Simulation summary

At the r2SCAN+U level, PbNiIn2O6 in R3 shows a distance to the next valence band of its spin of 0.00 eV.

According to DFT (r2SCAN), rhombohedral PtPd6Ge2 in R-3m, #166 has a unscreened plasma energy of free electrons of 3.77 eV, a least unscreened plasma energy over polarisations of 3.00 eV, a plasmonic quality −ε1/ε2 at 633 nm of 0.37, a sunlight absorbed by an opaque piece of 37 %, a daylight through a 10 nm film of 23 % and a width of hyperbolic range of 0.00 eV.

At the r2SCAN+rVV10 level, monoclinic CuLaTeSe in P21/c, #14 shows an electron density of states mass of 0.51 m_e, an effective density of conduction states at 300 K of 9.1e+18 per cm³, a distance to the next conduction band of 0.83 eV, a hole mass of 0.47 m_e, a hole density of states mass of 0.55 m_e and an effective density of valence states at 300 K of 1e+19 per cm³.

In the lab, Pd2CaP2 (I4/mmm) shows a Debye temperature of 278 K (single crystal, calorimetric, relaxation calorimetry). According to DFT (r2SCAN), tetragonal Pd2CaP2 in I4/mmm, #139 (remark: metallic, and in good metals electrons carry most of the heat) has an electronic thermal conductivity by Wiedemann Franz at 300 K of 36 W/(m K), a bulk over shear modulus of 2.38, a longitudinal sound speed of 5.50 km/s, a transverse sound speed of 2.86 km/s, a mean sound speed of 3.20 km/s, a Debye temperature of 373 K and a minimum lattice thermal conductivity of 0.96 W/(m K).